{"compound": "rhombohedral F3Ti", "method": "SCAN", "volume [Å³ per atom]": 15, "observed": "volume 14.53 Å³/atom (diffraction)"}
{"compound": "Heusler InPd2Zr", "method": "vdW-DF-cx", "volume [Å³ per atom]": 18}
{"compound": "pyrite-type OsS2", "space_group": "Pa-3, no. 205", "method": "rVV10", "volume [Å³ per atom]": 16, "observed": "volume 14.79 Å³/atom (diffraction)"}
{"compound": "Ba2O11Te2V2", "space_group": "P2_1/m, no. 11", "method": "vdW-DF-cx", "volume [Å³ per atom]": 16, "observed": "volume 16.18 Å³/atom (293 K, diffraction)"}
{"compound": "Al4W", "space_group": "Cm, no. 8", "method": "B3LYP", "volume [Å³ per atom]": 16}
{"compound": "barringerite (Fe2P)", "method": "PBE+U", "volume [Å³ per atom]": 13, "observed": "volume 11.46 Å³/atom (295 K, diffraction)"}
{"compound": "orthorhombic O3PrSc", "method": "revPBE+D3", "volume [Å³ per atom]": 13, "observed": "volume 13.01 Å³/atom (298 K, diffraction)"}
{"compound": "B1 FK", "method": "MS2", "volume [Å³ per atom]": 19, "observed": "volume 19.11 Å³/atom (diffraction)"}